Computed values

In3PAs2 [Imm2] was studied in r2SCAN, where its lattice parameter a equals 4.271 Å, its lattice parameter b equals 12.81 Å, its cell length c equals 6.038 Å, its density ρ equals 5.278 g/cm^3, its avg. NN distance r_NN equals 2.589 Å and its shortest interatomic contact equals 2.561 Å. Within r2SCAN, Cr4N [Fdd2] is found to have a V/N of 10.3 Å3/atom. the (11-20) Hf3VAl2C2 surface [#156] (4.7 Å thick film) was studied in HSE06 (remark: doubtful: it includes the strain energy of another functional's geometry), where its E_surf equals 2.40 J/m². Within HISS, Ba substituting for K in KTiF2Cl2 [P4/mmm] (1 in 4) is found to have a density of states within about 0.4 eV of the Fermi energy of 0.150 states/eV per atom, a spin polarization P close to the Fermi level of 100 %, a net spin magnetic moment per cell of 5 Bohr magnetons and a maximum spin magnetic moment on a single atom of 0.962 Bohr magnetons. The (100) surface of V3PtN [C2/m] (4.4 Å film) was studied in PET-OMat-S (machine-learned potential), where its E_surf equals 2.45 J/m². the (110) Ti2TaNbC4 surface [#99] (8.8 Å thick film) was studied in r2SCAN, where its avg. NN distance r_NN equals 2.107 Å, its distance between the top and bottom atomic planes of the slab equals 6.724 Å and its shortest interatomic contact equals 2.043 Å. Within rev-vdW-DF2, a chlorine dopant on a phosphorus site (8-fold site) in tungsten diphosphide [#12] (with 12.5% chlorine) is found to have a density of states within about 0.4 eV of the Fermi energy of 0.357 states/eV per atom. A neutral missing tungsten atom in WPt3 [#59] (32-site supercell, μ_W at the W-rich limit) was studied in PET-OMat-S (machine-learned potential), where its ΔE_f equals 1.69 eV. Within PBEsol+DMFT, Sb2CrS6 [C2/m] is found to have a largest paramagnetic-state d-shell local moment at long times of 2.869 Bohr magnetons and a max. d-shell μ_inst of 3.153 Bohr magnetons. As substituting for O (site 2 of 3) in MgO [Ibam] (1 in 24) was studied in CAM-B3LYP, where its calculated energy separation between the highest filled and lowest empty states equals 4.577 eV, its net spin magnetic moment per cell equals 1 Bohr magnetons and its maximum spin magnetic moment on a single atom equals 0.407 Bohr magnetons. Within HSE06, GaAl5As3Sb3 [Pm] is found to have a calculated widest DOS gap near the Fermi level E_F of 1.415 eV and a calculated energy separation between the highest filled and lowest empty states of 1.415 eV. Within HSE06, the (100) TaRuRhGe surface [#119] (6.0 Å thick film) is found to have a calculated E_g of 0.00 eV. A bismuth dopant on a selenium site (site 2 of 3) in monoclinic arsenic triselenide (1 in every 24 substituted) was studied in r2SCAN+D3(BJ), where its lattice parameter a equals 4.347 Å, its lattice parameter b equals 10.06 Å, its cell length c equals 12.87 Å, its average nearest-neighbor distance at the 2-coordinate dopant site equals 2.750 Å and its relative variation of the volume per atom equals 1.136 %. O substituting for N in pyrite-type PdN2 [Pa-3] (1 in 32) was studied in r2SCAN (remark: doubtful), where its energy of substitution equals -0.61 eV. A neutral missing palladium atom in CaPdCuGa [#160] (supercell of 32 atoms) was studied in PBEsol, where its density of states within about 0.4 eV of the Fermi energy equals 0.455 states/eV per atom. When bulk Rh2O3 (Rh2O3-I, corundum, R-3c) is measured, the optical gap is 1.22 eV (indirect, weak transition near 830 nm, reflectance). Within PBEsol, a (010) slab of rhodium(III) oxide(II) (7.7 Å thick film) is found to have a calculated E_g of 0.00 eV. A lithium dopant on a zinc site (6-fold site) in TaZn2 [#194] (1 in every 24 substituted) was studied in r2SCAN, where its energy of substitution equals 0.89 eV. Within r2SCAN+rVV10, Pb substituting for Al in Cr3Al [Pm-3n] (1 in 8) is found to have a density of states within about 0.4 eV of the Fermi energy of 0.687 states/eV per atom. Within vdW-DF2, a hafnium dopant on an iron site in Ru2FeAl [#166] (1 in every 8 substituted) (remark: doubtful: it includes the strain energy of another functional's geometry) is found to have an energy of substitution of -1.84 eV. In experiments on Ru (P63/mmc), the work function is 5.51 eV ((0001) face). the (0001) ruthenium surface [#166] (17.1 Å thick film) was studied in HSE06, where its WF equals 5.03 eV. Ca3Mg2Al7 [#12] was studied in LDA, where its density of states within about 0.4 eV of the Fermi energy equals 0.412 states/eV per atom. the (100) Fe4RhPd4 surface [#139] (7.9 Å thick film) was studied in PET-OMat-S (machine-learned potential), where its E_surf equals 1.82 J/m². A carbon dopant on a boron site in TiMoB4 [#191] (1 in every 16 substituted) was studied in HSEsol, where its density of states within about 0.4 eV of the Fermi energy equals 0.281 states/eV per atom. A neutral missing tantalum atom (8-fold site) in Ta4Ru5Zn [#123] (supercell of 40 atoms) was studied in r2SCAN+SOC, where its density of states within about 0.4 eV of the Fermi energy equals 0.544 states/eV per atom. the (11-20) Co2BiO6 surface [#162] (9.7 Å thick film) was studied in HSE06, where its net magnetic moment μ equals 0.22 μ_B/atom. A (10-10)-oriented slab of MgCd3Zn2S6 (~12 Å thick ({11-20} of the parent hexagonal lattice), outermost S replaced by Se) was studied in TM, where its EA equals 3.86 eV. Ti2SiAsTe2 [#115] was studied in LDA, where its V/N equals 19.5 Å3/atom. A cadmium dopant on a calcium site (12-fold site) in Ca3Pd9B2Ge [#147] (1 in every 9 substituted) was studied in r2SCAN, where its density of states within about 0.4 eV of the Fermi energy equals 0.323 states/eV per atom. ZrPtSe4 [#12] was studied in r2SCAN+rVV10+SOC, where its hole eff. mass (directional harmonic avg.) equals 0.545 m0. Sr4MgIn3 [#166] was studied in LDA (remark: doubtful: it includes the strain energy of another functional's geometry), where its formation energy equals -0.45 eV/atom. A neutral missing gallium atom (site 2 of 2) in CuGa5Te8 [#111] (supercell of 28 atoms) was studied in r2SCAN, where its calculated widest DOS gap near the Fermi level E_F equals 0.558 eV and its calculated energy separation between the highest filled and lowest empty states equals 0.000 eV. Within r2SCAN, CoIn4 [#221] is found to have a V/N of 24.3 Å3/atom.